Simulation summary

Hf2N2Se (space group Immm); r2SCAN+rVV10; V/N: 17 A^3/atom
CsTlTeS2 (space group Cmc21); r2SCAN+rVV10; net magnetic moment μ: 0.0 μB per atom
CaCu4As2 (space group R-3m); r2SCAN+rVV10; largest principal value of the plasma frequency tensor: 3.41 eV; largest minus smallest principal plasma frequency: 0.32 eV
Na2AgSb (space group R3m); HSE06; calculated energy gap: 0.3 eV
Ca7Mg5Te4O24 (space group R3); r2SCAN; electronic dielectric constant: 3.42; frequency of the lowest Γ-point optical mode: 65 cm^-1; highest Γ-point phonon frequency including LO–TO splitting: 783 cm^-1; mean polar phonon frequency: 165 cm^-1
TaTe4 (tantalum tetratelluride) (space group P4/mcc); r2SCAN+rVV10; plasma frequency along the direction where it is highest: 3.09 eV; ωp,max/ωp,mid: 1.5
Hf3CTe (space group Cmcm); r2SCAN; net magnetic moment μ: 0.0 μB per atom
YSeF (yttrium selenide fluoride) (space group P-6m2); HSE06; calculated direct band gap: 2.30 eV; D_calc: 5.69 g/cm3; E_hull (compound itself excluded from the hull): 42 meV atom⁻¹
Na3IrH6 (space group P21/c); r2SCAN; net magnetic moment μ: 0.0 μB per atom
Ta2CN (space group R-3m); r2SCAN; net magnetic moment μ: 0.0 μB per atom
K2MgTiO4 (space group P2/m); HSE06, of the electrons alone, at long wavelengths; Δn: 0.180; refractive index: 1.887
YB3O6 (yttrium metaborate) (space group Ibam); r2SCAN, of the electrons alone, at long wavelengths; Δn: 0.041; refractive index: 1.752
Ti2Rh6B (space group Fm-3m); r2SCAN; charge-current spin polarization Pj (majority spin positive): 0.0 %; minimum plasma frequency over all directions: 4.57 eV; largest principal value of the plasma frequency tensor: 4.57 eV; ρ0λ: 11.0 10⁻¹⁶ Ω m²; ρλ along the best axis: 11.0 10⁻¹⁶ Ω m²; worst-axis ρλ product: 11.0 10⁻¹⁶ Ω m²
SnSO4 (tin(II) sulfate) (space group Pnma); HSE06; formation energy: -1.4 eV/atom; vs measured: formation enthalpy -887 kJ/mol (298.15 K)
Cd4B6O13 (space group I-43m); HSE06; calculated direct band gap: 4.31 eV
P4S (space group Amm2); DD-r2SCANH; DD-r2SCANH minimum direct gap minus fundamental gap: 0.05 eV
TaPt2Cu (space group Pmmn); PBE; D_calc: 17.40 g/cm3; E_hull (compound itself excluded from the hull): -32 meV atom⁻¹; cohesive energy: 6.28 eV/atom; DOS(EF): 0.39 per eV per atom
LuThO3I (space group P4/nmm); r2SCAN; high-frequency dielectric constant ε∞ (r2SCAN): 4.58
BeAuScS3 (space group P3m1), temperature: 300; Boltzmann equation in PET-MAD (on a structure that the potential relaxed and DFT didn't); mean free path above which phonons carry half of the heat at 300 K (Boltzmann transport, machine-learned potential): 63.5 nm
K2NaNb2O2(PO4)3 (space group Cc); HSE06; calculated direct band gap: 3.13 eV
A15 V3Si (space group Pm-3n); r2SCAN; maximum zone-center phonon frequency without the nonanalytic correction: 348 cm^-1; lowest optic-mode frequency ω_opt,min: 138 cm^-1; RMS phonon frequency: 231 cm^-1
alpha-caesium lead iodide; HSE06 with spin-orbit coupling; HSE06 band gap including spin–orbit coupling: 0.41 eV; E_inv (HSE06, negative for inverted bands): 0.41 eV; topological bandgap Eg,topo (HSE06): 0.00 eV
KCoO2 (space group I-42d); r2SCAN+U; V/N: 15 A^3/atom; vs measured: KCoO2 (P4/nmm): volume 14.36 Å³/atom (diffraction)
CeThN2Te (space group P4/nmm); r2SCAN; V/N: 21 A^3/atom
Ti2ReB2 (space group P4/mbm); PBEsol; thermal pressure coefficient at 300 K (PBEsol): 4.24 MPa/K
Mg2In2S5 (space group P-3m1); r2SCAN; splitting between the top two valence bands at the VBM: 0.00 eV; closest approach in energy of the next band to the lowest conduction band in the vicinity of the CBM: 0.73 eV; smallest separation ΔE_min to the next band for near-edge hole states: 0.00 eV; average in-plane hole effective mass (r2SCAN): 1.70 m0
SrInGa (space group Pnma); r2SCAN; V/N: 27 A^3/atom
HgZn2(PO4)2 (space group P-1); r2SCAN; calculated energy gap: 3.4 eV
RbCu3Cl4 (space group R32); r2SCAN+rVV10; net magnetic moment μ: 0.0 μB per atom
BaLa7Bi8 (space group Fm-3m); r2SCAN with the coupling to phonons; electronic heat capacity coefficient γel (r2SCAN functional): 13.33 mJ/(mol K²)
La3Ta2N6 (space group I4/mmm); phonons alone in r2SCAN, at 300 K; 300 K mean free path of conduction electrons: 7.7 nm
Fe4ZnB4 (space group Immm); r2SCAN; formation energy: -0.2 eV/atom